Simulation summary

| compound | space group | experimental value | theory | isotropic shear modulus [GPa] | tensile modulus (isotropic) [GPa] | isotropic transverse contraction ratio | elastic stiffness constant C11 [GPa] | elastic stiffness constant C12 [GPa] | elastic stiffness constant C13 [GPa] |
|---|---|---|---|---|---|---|---|---|---|
| rock-salt rubidium fluoride | Fm3̄m | shear modulus = 12.84 GPa (rock salt, 295 K, Hill average of single-crystal constants, ultrasonic pulse), Young's modulus = 33.35 GPa (NaCl structure, polycrystal, 298 K, Voigt-Reuss-Hill average of single-crystal constants, from single-crystal elastic constants), Poisson's ratio = 0.299 (rock salt, 295 K, Hill average of single-crystal constants, ultrasonic pulse), C11 = 57 GPa (rock salt, single crystal), C12 = 14.49 GPa (NaCl type, single crystal, 300 K, adiabatic) | revPBE | 11.2 | 28.1 | 0.257 | 35.6 | 11.1 | 11.1 |
| cubic strontium titanium trioxide | - | shear modulus = 116.8 GPa, Young's modulus = 285 GPa, Poisson's ratio = 0.23, C11 = 315.6 GPa (cubic, single crystal, 298 K), C12 = 102.7 GPa (single crystal, 300 K) | MS2 | 121 | 299 | 0.235 | 351 | 106 | 106 |